Simulation summary

According to r2SCAN, CsAgO (I4/mmm) has a CBM effective mass of 0.49 m_0.
At the r2SCAN level, rhombohedral Au₄BaBi₂ (R3̄m, No. 166) shows a density of states N(E) averaged over approximately E_F ± 0.2 eV of 0.302 states/eV per atom.
According to revPBE+D3(BJ), α-SnO (P4/nmm) (+0.8% biaxial strain in the (001) plane) has a cell volume per atom of 17.7 A^3/atom. In the lab, unstrained SnO (P4/nmm) shows a volume of 17.46 Å³/atom (diffraction).
According to MACE-MPA-0 (machine-learned potential), cubic Fe₅Mn₃ (Im3̄m, No. 229) has a bulk modulus K of 108 GPa.
At the PBE level, orthorhombic MoNi₁₁Zr (Imm2, No. 44) shows an enthalpy of formation of -0.13 eV atom⁻¹.
At the PET-MAD-S 1.6 (machine-learned potential) level, YCoGa5 (P4/mmm) (at 6 GPa) (remark: without LO-TO splitting) shows a top zone-centre optical mode of 282 cm^-1.
According to PBE, Ge3Si3N8 (Pm) (+3% shear strain between [100] and [010]) has a hole eff. mass (directional harmonic avg.) of 1.200 m_0, an E(ε) − E(0) of 2.562 meV per atom and a shearing stress of 2.333 GPa.
According to GFN1-xTB (tight binding), rhombohedral ordered Ge₀.₄Si₀.₆ (R3m, No. 160) (biaxially strained by +3% in the (0001) plane, cell otherwise fixed) has a calculated band gap E_g of 0.41 eV.
According to r2SCAN, LuSc2N3 (Immm) (+0.8% uniaxial strain along [001]) has a lowest zone-centre optic mode frequency (negative when imaginary) of 173.8 cm^-1.
According to r2SCAN, pyrochlore La₂O₇Ti₂ (Fd3̄m, No. 227) (biaxially strained by +2% in the (001) plane) has a D_calc of 5.559 g/cm3, a ⟨d_NN⟩ of 2.078 Å, a d_min(La–first shell) of 2.276 Å, a longest La bond length in the first coordination shell of 2.276 Å and an out-of-plane strain ε_⊥ for the (001) orientation of -1.698 %. When unstrained La2O7Ti2 (P21) is measured, the density is 5.6 g/cm³.
According to PBEsol, orthorhombic HfNbO₈Zr₂ (Pmm2, No. 25) (biaxially strained by +2% in the (001) plane) has a cell volume per atom of 11.2 A^3/atom.
According to PBEsol, RuB2 (Pmmn) (+0.8% biaxial strain in the (001) plane) has a cell volume per atom of 9.0 A^3/atom. In experiments on unstrained RuB2 (Pmmn), the volume is 8.97 Å³/atom (diffraction).
At the PET-OMat-S (machine-learned potential) level, trigonal GaLiSb₂Se₅ (P3m1, No. 156) (remark: doubtful: it includes the strain energy of another functional's geometry) shows an enthalpy of formation of -0.43 eV atom⁻¹.
According to PBE, Co2SbAsS2 (P21) (-0.8% biaxial strain in the (001) plane) (remark: doubtful) has a CBM effective mass of 3.43 m_0.
According to PBE, trigonal AlIn₂Sb₃ (P3m1, No. 156) (-1% uniaxial strain parallel to [112̄0]) has a cell volume per atom of 34.6 A^3/atom.
At the revPBE level, rhombohedral KLaTe₂ (R3̄m, No. 166) (+2% uniaxial strain parallel to [11̄00]) shows a cell volume per atom of 41.5 A^3/atom. In experiments on unstrained KLaTe2 (R-3m), the volume is 38.36 Å³/atom (diffraction).
At the r²SCAN+rVV10 level, antifluorite GeMg₂ (Fm3̄m, No. 225) (at 1 GPa) shows a hole eff. mass (directional harmonic avg.) of 0.207 m_0. Experimentally, GeMg2 (Fm-3m) at ambient pressure has a hole mass of 0.31 m_e.
At the r2SCAN level, trigonal Ag₃Bi₂SbSe₆ (P3̄m1, No. 164) shows a cell volume per atom of 24.4 A^3/atom.
At the PBEsol level, a nanosheet of S₂W (fixed WSe₂ cell) shows an ionization potential (IP) of 5.50 eV.
According to PBE+U, tetragonal F₉Fe₂K₃Zn (P4/mmm, No. 123) has an enthalpy of formation of -2.81 eV atom⁻¹.
At the PET-OMat-S (machine-learned potential) level, Li2InSb (P4/mmm) shows a C44 of 21.96 GPa, a ν (Hill average) of 0.285, an isotropic aggregate V_P of 3.470 km s⁻¹, an aggregate shear-wave velocity V_S of 1.902 km s⁻¹ and a Debye temperature from elastic constants of 230.6 K.
At the AM05 level, hexagonal Cu₂HfMgO₄ (P6̄m2, No. 187) (remark: doubtful: it includes the strain energy of another functional's geometry) shows an enthalpy of formation of -1.71 eV atom⁻¹.
At the PBE level, tetragonal Ba₃O₅Ti (I4/mcm, No. 140) (biaxially strained by +0.5% in the (110) plane) (remark: doubtful) shows a CBM effective mass of 1.45 m_0.
At the BLYP+D3(BJ) level, hexagonal Cu₂GaInO₄ (P6̄m2, No. 187) (+1.5% uniaxial strain parallel to [0001]) shows a cell volume per atom of 12.9 A^3/atom.
According to LDA, tetragonal Ba₃Hf₂O₉Zr (P4/mmm, No. 123) (+1.5% uniaxial strain parallel to [001]) has an E(ε) − E(0) of 2.972 meV per atom and a tension-positive uniaxial stress of 4.676 GPa.
At the RPBE level, tetragonal As₂CaPd₂ (I4/mmm, No. 139) shows a density of states N(E) averaged over approximately E_F ± 0.2 eV of 0.402 states/eV per atom.
According to PBE+D3(BJ), L12 NbRu₃ has a calculated band gap E_g of 0.00 eV. As measured, NbRu3 (phase not stated) has a band gap of 0 eV (a metal, no gap).
According to revPBE, orthorhombic CuNi (Cmmm, No. 65) (remark: doubtful) has a density of states N(E) averaged over approximately E_F ± 0.2 eV of 0.861 states/eV per atom.
At the r2SCAN level, tetragonal Al₂LaO₆Y (P4/mmm, No. 123) (shear strain of +1.5% between the [110] and [001] directions) shows a hole eff. mass (directional harmonic avg.) of 0.861 m_0, an E(ε) − E(0) of 1.201 meV per atom and a shearing stress of 2.455 GPa.
At the RPBE level, TiGe3O6 (P4/mmm) (remark: doubtful) shows a hole eff. mass (directional harmonic avg.) of 1.451 m_0.
At the PBEsol level, a nanosheet of Bi₅SbSe₉ shows an ionization potential (IP) of 5.72 eV.
According to MS2, TiTaRu2 (P4/mmm) has a cell volume per atom of 14.8 A^3/atom.